- orthorhombic Ge2SeTe in Pmn21: r²SCAN directionally averaged hole effective mass (harmonic mean) 0.215 mₑ
- 3C-SiC in F-43m: SevenNet-0 (machine-learned potential) bulk modulus B 206 GPa [measured: bulk modulus = 224 GPa (β (cubic))]
- Zr3CN2 in P-3m1: GGA-PBEsol length of lattice vector a 3.252 Å, c lattice constant 7.938 Å, calculated density 7.165 g/cm³, mean nearest-neighbour distance 2.282 Å, distance from zirconium to the closest atom in its first coordination shell 2.273 Å, longest Zr bond length in the first coordination shell 2.326 Å
- tetragonal Cs2AgScCl6 in P4/mmm, +1.5% isotropic strain within the (001) plane: DFT-LDA V/N 27.1 Å³ per atom
- orthorhombic Al4PAs3 in Pmm2, -2.4% isotropic strain within the (001) plane: PBEsol+D3(BJ) V/N 21.2 Å³ per atom
- In2GaSb3 in Imm2: DFT-LDA Hill-averaged shear modulus G_H 25.43 GPa, Hill-averaged Young's modulus 65.05 GPa, ν_H 0.279, calculated Vickers hardness (empirical relation) 3.840 GPa, v_L (polycrystal) 3.780 km s⁻¹, aggregate shear-wave velocity V_S 2.092 km s⁻¹
- L12 Cu3Ag, +2% isotropic strain within the (001) plane: AM05 ⟨v_F⟩ 8.785 10⁵ m/s, E_strain 3.251 meV per atom, average in-plane stress (σ_xx + σ_yy)/2 (tensile > 0) 1.528 GPa
- rock-salt InN in Fm-3m, -2.25% biaxial strain in the (001) plane: GGA-PBE V/N 12.9 Å³ per atom [measured: unstrained InN (P63mc): volume = 15.39 Å³/atom (diffraction)]
- beta-bismuth iron oxide in Pnma: GGA-PBE density of states within about 0.4 eV of the Fermi energy 0.534 states/eV per atom, spin polarisation of the electronic states near the Fermi level -54.03 %, highest spin moment of any atom 3.277 Bohr magnetons [measured: BiFeO3 (R3c): ordered moment = 3.8 μB (for Fe, approximate)]
- monoclinic Ga3AlN4 in Cm: GFN1-xTB (tight binding) ΔE relative to the Pm ordered structure (38% unlike pairs) -4.436 meV per atom
- rhombohedral Hf4ZrCN4 in R3m: PET-MAD-S 1.6 (machine-learned potential) bulk modulus B 220 GPa
- trigonal HfSn4S10 in P-3m1: GGA-PBEsol computed E_g^dir 1.342 eV
- tetragonal BaCaNb2O6 in P4/mmm, -3% isotropic strain within the (001) plane: revPBE E_strain 28.78 meV per atom, average in-plane stress (σ_xx + σ_yy)/2 (tensile > 0) -12.23 GPa
- CaAl2 in P6/mmm, started as P-3m1: vdW-DF-cx V/N 22.2 Å³ per atom [measured: CaAl2 (Fd-3m): volume = 21.49 Å³/atom (diffraction)]
- AuIn4 in Ccce: MACE-MPA-0 (machine-learned potential) bulk modulus B 42 GPa
- hexagonal Zn4SSe3 in P-6m2: r²SCAN (remark: without LO-TO splitting) highest phonon wavenumber at q = 0 (without LO–TO splitting) 280 1/cm
- rhombohedral SrSnO2 in R3m: PW91 directionally averaged hole effective mass (harmonic mean) 1.389 mₑ
- tetragonal CoNi4Si10 in I4/mmm: DFT-LDA density of states within about 0.4 eV of the Fermi energy 0.238 states/eV per atom
- cubic argentous oxide in Pn-3m, uniaxial [110] strain of -0.8%: GGA-PBE E_strain 0.005 meV per atom, tension-positive uniaxial stress -0.025 GPa
- orthorhombic Ca3BeF8 in Cmmm: PET-MAD-S 1.6 (machine-learned potential) lowest optical phonon frequency at Γ (imaginary shown as negative) -293.6 1/cm
- rhombohedral AsSbSeTe2 in R3m: GW (G0W0 from PBE) (remark: doubtful: the step to a band edge, which was taken from another method's bands, may not hold here) computed energy gap 0.27 eV
- monoclinic Ge5SSe2Te2 in Cm: GGA-PBEsol distance from germanium to the closest atom in its first coordination shell 2.503 Å, longest Ge bond length in the first coordination shell 3.101 Å
- Si3H, freestanding sheet: BLYP conduction band minimum below the vacuum level 3.40 eV
- trigonal ScMn2Sb2 in P-3m1, -1.2% isotropic strain within the (0001) plane: GGA-PBEsol length of lattice vector a 4.209 Å, c lattice constant 6.799 Å, calculated density 6.342 g/cm³, mean nearest-neighbour distance 2.649 Å, distance from scandium to the closest atom in its first coordination shell 2.922 Å, longest Sc bond length in the first coordination shell 2.922 Å